When Ba2BiTaO6 (R-3) is measured, the band gap is 3.2 eV (film, 40 nm, optical absorption). Within r2SCANh, Ba2BiTaO6 (barium bismuth tantalum oxide) (R-3, no. 148) is found to have a calculated least direct gap of 3.59 eV, a density of 8.06 g/cm³ and an energy above competing phases of 15 meV/atom. Within r2SCAN+rVV10, sodium aluminum iodide (Pnma, no. 62) is found to have a calculated least direct gap of 4.02 eV. Within HSE06, KAg2VS4 (I-42m) is found to have a calculated least direct gap of 0.44 eV. NbCu4S4Cl (Ima2, no. 46) was studied in HSE06, where its calculated least direct gap equals 1.69 eV. rock-salt manganous sulfide was studied in HSE06, where its calculated least direct gap equals 3.46 eV. MgCdS2 (P213) was studied in HSE06, where its calculated least direct gap equals 2.39 eV. Within HSE06, Ag3SeCl (R3, no. 146) is found to have a calculated least direct gap of 1.56 eV. Within PBE+D3, N2S4O4 (P1) is found to have a calculated least direct gap of 1.41 eV.